DFT results

Crystal & Space group & System & measured & Method & Mean atomic volume [Å³/atom] \\
\hline
triclinic C₁₀H₅FN₂ & P1̄ & - & volume 11.77 Å³/atom (293 K, diffraction) & rVV10 & 11.0 \\
Nb2VN3 & Cm & +2.4% uniaxial strain along [100] & - & PBEsol & 9.9 \\